Computed values

Formula; Space group; Functional; Result
Cd₂EuAs₂; P-3m1; the Hubbard-I limit (on PBEsol, with multiplets scaled to measurement); valence state of the f-block ion (Hubbard-I limit) 2
ZrCeSb; P4/nmm; the Hubbard-I limit (on PBEsol, with multiplets scaled to measurement); "valence state of the f-block ion (Hubbard-I limit) 3; energy cost of promoting an electron from the occupied bands into the f states within Hubbard-I 3.5 eV"